Calculated properties

r²SCAN predicts that Ag₂F₅ (C2/m, monoclinic) has a volume of 16.3 Å³ per atom. Experiment gives Ag2F5 (P-1) a volume of 13.96 Å³/atom (diffraction). DD-RSH-CAM with spin-orbit coupling gives SnSrN₂ (R3̄m, rhombohedral) a calculated excess of the least direct gap over the band gap by DD-RSH-CAM of 0.01 eV.